Formula, Symmetry, Case, Theory, Remark, Result, experiment
rock-salt ScBi, Fm-3m, -, GGA-PBEsol, -, N(E) within ~0.2 eV of EF 0.198 states/eV per atom; average vF 6.418 10⁵ m/s; Voigt–Reuss–Hill shear modulus 33.85 GPa; polycrystalline Young's modulus (Hill) 86.57 GPa; second-order elastic constant C11 150.9 GPa; second-order elastic constant C12 22.42 GPa, -
alpha-MoB2, P6/mmm, at 10 GPa, PET-OMAD-S (machine-learned potential), -, volume 8.3 Å³/atom, MoB2 (P6/mmm) at ambient pressure: volume 8.14 Å³/atom (diffraction)
hcp Cd, P63/mmc, at 3 GPa, MS2, -, volume 20.2 Å³/atom, Cd (P63/mmc) at ambient pressure: volume 21.59 Å³/atom (diffraction)
WC-type MoC, -, -, GGA-PBEsol, without LO-TO splitting, top zone-centre optical mode 612 cm^-1, -
antifluorite Li2Se, Fm-3m, -, GGA-PBEsol, -, softest optical mode frequency at q = 0 (negative if unstable) 286.2 cm^-1; average lattice thermal conductivity at 300 K 10.94 W/(m K); average κL at 300 K (isotopically pure) 11.94 W/(m K), -
antifluorite Na2S, Fm-3m, -, GGA-PBE, doubtful, harmonic average of the effective mass of holes over crystal directions 0.986 m_0, -
CdCl2-type CdBr2, -, +1.5% uniaxial strain along [11-20], HSE06@PBE, -, calculated direct band gap 3.927 eV, unstrained CdBr2 (R-3m): band gap 4.5 eV
NbWMo2, Cmmm, -, DFT-LDA, -, volume 15.5 Å³/atom, -